In the lab, GaN (wurtzite, P63mc) shows a band gap of 3.39 eV (298 K). Calculations on B1 GaN with DD-r²SCANH yield a calculated bandgap energy of 2.14 eV.

With r2SCAN meta-GGA, we obtain for CdB$_2$TiO$_6$ (R$\bar{3}$) an ε(0) of 15.5.

With SOGGA, we obtain for the Ti-Zn-In compound Ti$_3$Zn$_2$In (Cmmm) a formation energy of -0.21 eV/atom.

With HSE06 hybrid DFT, we obtain for the Ag-Cu-In compound Ag$_2$CuIn (Pmmm) a formation energy of -0.02 eV/atom.

Calculations on the Ca-Al-Ga compound CaAlGa$_3$ (I$\bar{4}$m2) with vdW-DF3-opt1 (remark: doubtful: it includes the strain energy of another functional's geometry) yield a formation energy of -0.39 eV/atom.

With HSE06 hybrid DFT, we obtain for Ag$_3$SeF (R3) a calculated minimum direct band gap of 1.594 eV.

With DFT (PBEsol), we obtain for calcium gallium nitride (CaGaN) (P4/nmm) (remark: without LO-TO splitting) a highest Γ-point phonon frequency of 705 1/cm.

Calculations on the Pd-Cu compound PdCu$_3$ (P6$_3$/mmc) with HSE06 hybrid DFT (remark: doubtful: it includes the strain energy of another functional's geometry) yield an energy per atom referenced to the I4/mmm structure of -3.12 meV per atom.

With HSE06+D3(BJ), we obtain for Sr$_2$H$_4$SeS$_3$ (Cm) (-1% uniaxial strain along [001]) a calculated minimum direct band gap of 4.423 eV, an energy difference ΔE with respect to the unstrained lattice of 0.144 meV per atom and a σ (uniaxial, tension positive) of -0.206 GPa.

Calculations on InGaB$_2$Sb$_4$ (Amm2) with AM05 yield a volume of 24.2 A^3/atom.

Calculations on indium gallium aluminum nitride (InGaAlN$_3$) (P3m1) (at 5 GPa) with r2SCAN meta-GGA yield a relative volume variation of -2.670 %.

With r2SCAN meta-GGA, we obtain for the V-Ir-Co compound VIrCo (P6$_3$/mmc) (-0.75% biaxial strain in the (0001) plane) a lowest q = 0 optical phonon frequency ν$_{opt}$ (minus sign if imaginary) of 127.7 1/cm.

With AM05, we obtain for Zr3In (P63/mmc) an electronic DOS in a window of about ±0.2 eV centered on the Fermi energy of 0.958 states/eV per atom.

In the lab, NaSnAs (P63mc) shows a band gap of 0.65 eV (powder, diffuse reflectance). Calculations on NaSnAs (P3m1) with DFT-LDA yield a calculated bandgap energy of 0.24 eV.

Calculations on WRu2Ni (P4/mmm) (+2% uniaxial strain along [001], other dimensions held) with optB86b-vdW yield an electronic DOS in a window of about ±0.2 eV centered on the Fermi energy of 0.668 states/eV per atom, an average v$_F$ of 4.213 10⁵ m/s, an energy difference ΔE with respect to the unstrained lattice of 6.790 meV per atom and a σ (uniaxial, tension positive) of 8.242 GPa.

Experiment gives SrZrO3 (Pnma) a volume of 13.79 Å³/atom (diffraction). Calculations on strontium zirconium oxide (SrZrO$_3$) (R$\bar{3}$) with HSE06 hybrid DFT yield a volume of 14.9 A^3/atom.